{"formula": "ScSb3Se3Te3", "sg": "Cm", "xc": "optB88-vdW", "formation energy [eV per atom]": -0.50}
{"formula": "Pb2FeTaO6", "sg": "P4/mmm", "xc": "DFT (PBE)", "remark": "not the ground state", "formation energy [eV per atom]": -1.77}
{"formula": "InGaS2", "sg": "P-6m2", "case": "under biaxial strain of +4.5% in the (0001) plane", "xc": "optB88-vdW", "energy relative to the unstrained cell [meV/atom]": 28.91, "mean in-plane stress, positive in tension [GPa]": 3.693}
{"formula": "hexagonal Li3Sb", "sg": "P63/mmc", "case": "at a pressure of 3 GPa", "experiment": "Li3Sb (P63/mmc) at ambient pressure: volume = 19.88 Å³/atom (diffraction)", "xc": "DFT (r2SCAN)", "volume [Å³ per atom]": 18.2}
{"formula": "Pb2TiZrO6", "sg": "P4/mmm", "case": "in the unit cell of Pb2HfZrO6", "xc": "hybrid DFT (HSE06)", "calculated band gap [eV]": 3.36}
{"formula": "CaCr4O8", "sg": "R-3m", "case": "on the lattice of CaV4O8", "xc": "DFT (PBEsol)", "largest spin moment on one atom [μB]": 2.500}
{"formula": "LiGaSe2", "sg": "Ibam", "experiment": "LiGaSe2 (Pna21): density = 4.24 g/cm³ (single crystal, calculated from X-ray cell)", "xc": "DFT (PBE)", "density [g/cm³]": 3.701, "mean distance to the nearest neighbour [Å]": 2.514, "lattice constant a [Å]": 6.135, "lattice constant b [Å]": 11.14, "lattice constant c [Å]": 6.160, "mean distance from the Li site to its first shell of neighbours [Å]": 3.024}
{"formula": "Ba2ZrPbO6", "sg": "I4/m", "case": "under biaxial strain of +0.8% in the (001) plane", "xc": "DFT (PBEsol)", "energy relative to the unstrained cell [meV/atom]": 1.270, "mean in-plane stress, positive in tension [GPa]": 1.950}
{"formula": "Nb8CN7", "sg": "C2/m", "case": "+0.5% uniaxial strain parallel to [100]", "xc": "PET-OMAD-S (machine-learned potential)", "energy relative to the unstrained cell [meV/atom]": 0.330, "uniaxial stress, positive in tension [GPa]": 2.014}
{"formula": "WTe2", "case": "sheet", "xc": "DFT (PBE)", "lowest optical phonon at the zone centre (negative if imaginary) [cm⁻¹]": 114.1}
{"formula": "CuMnTe2", "sg": "R-3m", "xc": "DFT (PBE)", "density [g/cm³]": 6.997, "mean distance to the nearest neighbour [Å]": 2.802, "lattice constant a [Å]": 3.958, "lattice constant c [Å]": 19.61, "mean distance from the Te site to its 6 nearest neighbours [Å]": 2.809}
{"formula": "ThZn2", "sg": "P6/mmm", "case": "shear strain of +2.4% between the [1-100] and [11-20] directions", "xc": "DFT (r2SCAN)", "mean distance to the nearest neighbour [Å]": 2.768, "shortest distance from Th to its first shell of neighbours [Å]": 3.162, "longest distance from Th to its first shell of neighbours [Å]": 3.650}
{"formula": "B2 TiRu", "sg": "Pm-3m", "case": "-2.4% uniaxial strain parallel to [110]", "xc": "PET-OMat-S (machine-learned potential)", "remark": "without LO-TO splitting", "highest zone-center phonon [cm⁻¹]": 229}
{"formula": "GeSSe", "case": "two-dimensional crystal", "xc": "HSE06@PBE", "calculated smallest direct gap [eV]": 1.346}
{"formula": "PtPd4", "sg": "R-3m", "case": "+1% uniaxial strain along [0001]", "xc": "DFT (PBEsol)", "volume [Å³ per atom]": 14.7}
{"formula": "InGaO3", "sg": "Cm", "xc": "GLLB-SC", "electron effective mass [electron masses]": 0.27}